Computed values

Q: What does PBE give for PtCuAl3 [P3m1] (+2% biaxial strain in the (0001) plane, other dimensions held) (remark: without LO-TO splitting)?
A: The highest Γ-point phonon frequency is 351 cm-1.

Task: estimate the PBE result for tetragonal K3TiF7 [P4/mbm, No. 127] (remark: without LO-TO splitting).
Answer: highest Γ-point phonon frequency 614 cm-1

Q: What does rigid-ion Morse (force field) give for orthorhombic MgSc2SnO6 [Imm2, No. 44] (remark: without LO-TO splitting)?
A: The highest Γ-point phonon frequency is 820 cm-1.

Q: What does PBEsol give for orthorhombic Ba3SnTi2O9 [Cmm2, No. 35] (remark: without LO-TO splitting)?
A: The highest Γ-point phonon frequency is 725 cm-1.

Task: estimate the PBE result for Cs2LiGaCl6 [Fm-3m] (remark: without LO-TO splitting).
Answer: highest Γ-point phonon frequency 259 cm-1

Q: What does PBE give for trigonal ordered ZnSe0.5Te0.5 [P3m1, No. 156] (remark: without LO-TO splitting)?
A: The highest Γ-point phonon frequency is 197 cm-1.

Q: What does SevenNet-0 (machine-learned potential) give for tetragonal RbNaMgF4 [P4/mmm, No. 123] (remark: without LO-TO splitting)?
A: The highest Γ-point phonon frequency is 486 cm-1.

Q: What does PET-OMat-S (machine-learned potential) give for hexagonal Pd2TiNiGe2 [P-6m2, No. 187] (remark: without LO-TO splitting)?
A: The highest Γ-point phonon frequency is 271 cm-1.

Task: estimate the PBEsol result for orthorhombic In2GaAs3 [Imm2, No. 44] (remark: without LO-TO splitting).
Answer: highest Γ-point phonon frequency 248 cm-1

Q: What does PBEsol give for rhombohedral MgPbSSe [R3m, No. 160] (remark: without LO-TO splitting)?
A: The highest Γ-point phonon frequency is 232 cm-1.

Q: What does PET-OMat-S+D3(BJ) (machine-learned potential) give for tetragonal LaAsO4 (lanthanum arsenate) [I41/amd, No. 141] (at p = 4 GPa) (remark: without LO-TO splitting)?
A: The highest Γ-point phonon frequency is 851 cm-1.

Q: What does rigid-ion Morse (force field) give for hexagonal barium titanate [P63/mmc, No. 194] (uniaxial strain ε = -1% along [1-100]) (remark: without LO-TO splitting)?
A: The highest Γ-point phonon frequency is 825 cm-1.
In experiments on unstrained BaTiO3 (P4mm), the highest zone-centre phonon is 515 cm⁻¹ (single crystal, Raman).

Q: What does PBE give for monoclinic NaBiO2 [C2/c, No. 15] (remark: without LO-TO splitting)?
A: The highest Γ-point phonon frequency is 456 cm-1.

Task: estimate the LDA result for half-Heusler lithium zinc arsenide [F-43m, No. 216] (remark: without LO-TO splitting).
Answer: highest Γ-point phonon frequency 339 cm-1

Task: estimate the LDA result for rock-salt indium nitride (remark: without LO-TO splitting).
Answer: highest Γ-point phonon frequency 289 cm-1
In the lab, InN (F-43m) shows a highest zone-centre phonon of 457 cm⁻¹ (film, Raman scattering).

Task: estimate the PBEsol result for tetragonal NbP (niobium phosphide) [I41md, No. 109] (+0.75% (100) biaxial strain) (remark: without LO-TO splitting).
Answer: highest Γ-point phonon frequency 387 cm-1
In the lab, unstrained NbP (I41md) shows a highest zone-centre phonon of 391 cm⁻¹ (single crystal, Raman at room temperature).